Simulation summary

Calculations on NbWSe₂Te₂ in P-6m2, No. 187 with rev-vdW-DF2 yield a unit-cell edge length a of 3.493 Å, a lattice parameter c of 13.32 Å, a ρ of 8.140 g/cm^3 and a mean NN distance of 2.674 Å. With PBE, we obtain for Zr5C2N3 in R-3m (-1.5% biaxial strain in the (0001) plane) a unit-cell edge length a of 3.237 Å, a lattice parameter c of 40.56 Å, a ρ of 7.066 g/cm^3, a mean NN distance of 2.294 Å, a shortest center-to-vertex distance in the N coordination polyhedron of 2.279 Å and a longest center-to-vertex distance in the N coordination polyhedron of 2.336 Å. With PBE, we obtain for elpasolite Cs₂AgSbCl₆ a ΔHf of -1.34 eV atom⁻¹. Calculations on tungsten molybdenum oxide (W₃MoO₁₂) in Pmm2, No. 25 (+3% uniaxial deformation along [001]) with PBEsol (remark: doubtful) yield a directionally averaged hole effective mass (harmonic mean) of 1.595 m₀. Calculations on Ag2CuAl in I-4m2 with EAM (force field) yield a B0 of 123 GPa. Calculations on Al₂PSb in R3m, No. 160 (+1% isotropic strain within the (0001) plane) with PBEsol yield a total energy per atom referenced to zero strain of 2.094 meV per atom and a mean in-plane normal stress in the tension-positive convention of 1.359 GPa. As measured, Ag (Fm-3m) has a shear modulus of 30 GPa (bulk), a Young's modulus of 75.8 GPa (fcc, average), a C11 of 124 GPa (single crystal, 300 K) and a C12 of 92 GPa (cubic, 298 K). Calculations on 3C-Ag with LAK yield a density of states N(E) averaged over approximately EF ± 0.2 eV of 0.273 states/eV per atom, a Fermi velocity averaged over the Fermi surface of 14.45 10⁵ m/s, a G_VRH of 26.26 GPa, an E_Hill of 70.83 GPa, a c11 of 96.65 GPa and a c12 of 68.73 GPa. Calculations on W5SnSi9 in Fmm2 with PBE yield a density of states N(E) averaged over approximately EF ± 0.4 eV of 0.152 states/eV per atom. With PBEsol, we obtain for GdLaPt₄ intermetallic in F-43m, No. 216 a maximum local spin moment of 6.755 Bohr magnetons. With revPBE+D3(BJ), we obtain for AgCu₂In intermetallic in Pm, No. 6 a density of states N(E) averaged over approximately EF ± 0.2 eV of 0.323 states/eV per atom. Calculations on magnesium cadmium zinc oxide (MgCdZn₂O₄) in P3m1, No. 156 (P3m1 ordered phase, 30% dissimilar pairs) with PBEsol yield a mean atomic volume of 12.9 A^3/atom. With SevenNet-l3i5 (machine-learned potential), we obtain for scandium indium nitride (Sc₂InN₃) in C2/m, No. 12 (C2/m ordered phase, 39% dissimilar pairs) an energy measured from that of the C2/m ordering with an unlike-pair fraction of 44% of -3.856 meV per atom. Calculations on strontium hafnium zirconium oxide (Sr₂HfZrO₆) in Amm2, No. 38 with PBE yield an electron effective mass of 0.71 m₀. With MACE-MPA-0 (machine-learned potential), we obtain for Co₂RuCu intermetallic in P-6m2, No. 187 a ΔHf of 0.20 eV atom⁻¹. In the lab, unstrained Sb2Se2Te (R3m) shows a volume of 28.79 Å³/atom (diffraction). With PBE+D3, we obtain for Sb2Se2Te in R3m (+2% biaxial strain in the (0001) plane) a mean atomic volume of 29.2 A^3/atom. Experiment gives Fe3O4 (Fd-3m) a saturation moment per atom of 0.586 μB (magnetite, 0 K). Calculations on magnetite (Fe₃O₄) in Fd-3m, No. 227 with PBE (remark: not the ground state) yield a total magnetic moment per atom of 1.93 μB/atom.